When Sc6Ga3O2 (I4/mmm) is calculated with r²SCAN+rVV10, the shear modulus is 50 GPa and the Young's modulus is 127 GPa.
When monoclinic calcium niobium oxide Ca₃Nb₂O₈ (C2/m) is calculated with r2SCAN, the volume is 14.6 Å³ per atom.
When tetragonal Mo₂N is calculated with r2SCAN, the shear modulus is 94 GPa and the Young's modulus is 257 GPa. Experiment gives Mo2N (fcc, Fm-3m) a Young's modulus of 401 GPa (film, nanoindentation).
We ran an optimally tuned hybrid (PBE-based, with a spin-orbit correction) on hexagonal barium beryllium oxide BaBe₃O₄ (P-62c) and found that its calculated excess of the least direct gap over the band gap, by the optimally tuned hybrid is 0.07 eV.
When ThPt2Si2 (P4/nmm) is calculated with r2SCAN, the volume is 17.9 Å³ per atom.
We ran r²SCAN+rVV10 on triclinic (H₃O)₄HfRuF₁₂ (P-1) and found that its volume is 9.7 Å³ per atom.
We ran r2SCAN on cubic intermetallic Co₂TaAl (Fm-3m) and found that its volume is 13.0 Å³ per atom.
When GdZn (Pm-3m) is calculated with r2SCAN, the volume is 23.0 Å³ per atom. In the lab, it shows a volume of 23.68 Å³/atom (diffraction).
When monoclinic GeSi₃₁O₆₄ (C2) is calculated with HSE06, the calculated band gap is 7.37 eV.
We ran r2SCAN on hexagonal intermetallic SrCu₄Al₆ (P-6m2) and found that its volume is 16.0 Å³ per atom.
We ran RPBE on the (20-21) surface of YNi6Si4 (P-6m2) and found that its adsorption energy of N by RPBE is -0.27 eV.
We ran r²SCAN+rVV10 on orthorhombic intermetallic Na₂Au₃Bi₅ (Cmc2₁) and found that its elongation of the equilibrium shape is 1.01, its flatness of the equilibrium shape is 1.019, its share of the equilibrium shape on its main form of face is 17 %, its mean surface energy of the equilibrium shape is 0.49 J/m², its formation energy of a 5 nm particle is -0.033 eV per atom and its sphericity of the equilibrium shape is 0.97.